RPBE gives SnPbGe2 [P-4m2] a formation energy per atom of 0.12 eV/atom. PBE gives rhombohedral perovskite lanthanum gallate (+0.75% [0001] uniaxial strain) a lattice parameter along the a axis of 5.586 Å, a length of lattice vector c of 13.56 Å, a density of 6.977 g/cm3, an average nearest-neighbour interatomic distance of 2.087 Å, a shortest La–neighbor distance in the first coordination shell of 2.410 Å and a largest La–ligand distance in the first coordination shell of 2.410 Å. As measured, unstrained LaGaO3 (R-3c) has a = 5.543, c = 13.433 Å (diffraction). As measured, unstrained LaGaO3 (perovskite, Pnma) has a density of 7.208 g/cm³ (from unit-cell volume). r²SCAN predicts that Li₂AuIn [F-43m, No. 216] has a density of states N(E) averaged over approximately E_F ± 0.2 eV of 0.293 states/eV per atom and an average v_F of 11.06 10⁵ m/s. PBEsol predicts that NiAs-type molybdenum mononitride (biaxial ε_∥ = +1.5%, (0001) plane) has a volume per atom of 10.0 Å3/atom. As measured, unstrained MoN (P63mc) has a volume of 10.01 Å³/atom (diffraction). PET-OMAD-S (machine-learned potential) gives TaSi₃C₂Ge₂ [Pm, No. 6] (at 20 GPa) a volume per atom of 11.8 Å3/atom. PBE predicts that TiNiGeSi [Pm, No. 6] has a volume per atom of 14.6 Å3/atom. rigid-ion Morse (force field) gives GeSi3O8 [C2/m] a volume per atom of 8.6 Å3/atom. HSE06@PBE predicts that ordered W₀.₇₅Mo₀.₂₅Se₂ [Pmm2, No. 25] ((010) in-plane biaxial strain of +4.5%, no out-of-plane cell relaxation) has a calculated band gap E_g of 0.99 eV. PBE gives AlBN2 [Cm] (-0.8% biaxial strain in the (100) plane) a calculated band gap E_g of 3.01 eV. HSE06@PBE gives ordered LiTa₀.₅Nb₀.₅O₃ [R-3, No. 148] (sheared by +3.38% between the [11-20] and [1-100] axes) (remark: doubtful: the k-points may have missed a band edge, or a crossing of bands) a calculated band gap E_g of 4.70 eV. PBEsol gives CsAgO [I4/mmm, No. 139] (starting from the I4/m structure) a formation energy per atom of -0.82 eV/atom. PBE gives TiCrCN [R3m, No. 160] (remark: not the ground state; doubtful: it includes the strain energy of another functional's geometry) a formation energy per atom of -0.71 eV/atom. PBE gives hafnium silicate (HfSiO₄) [Cmmm, No. 65] a formation energy per atom of -2.92 eV/atom. In the lab, HfSiO4 (I41/amd) shows a formation enthalpy of -2050 kJ/mol (powder, 298 K, drop solution calorimetry). PBEsol predicts that ordered Ge₀.₅Si₀.₅C [P3m1, No. 156] has a lattice parameter along the a axis of 3.150 Å, a length of lattice vector c of 10.33 Å, a density of 4.668 g/cm3, an average nearest-neighbour interatomic distance of 1.913 Å, a shortest Ge–neighbor distance in the first coordination shell of 1.943 Å and a largest Ge–ligand distance in the first coordination shell of 1.993 Å. PBE+D3(BJ) predicts that SnZnO₂ [Pm, No. 6] (at 16 GPa) has a volume per atom of 12.5 Å3/atom. HSE06@PBE predicts that a sheet of Zr4SSe7 (-1.5% biaxial strain in its plane) has a calculated band gap E_g of 1.19 eV.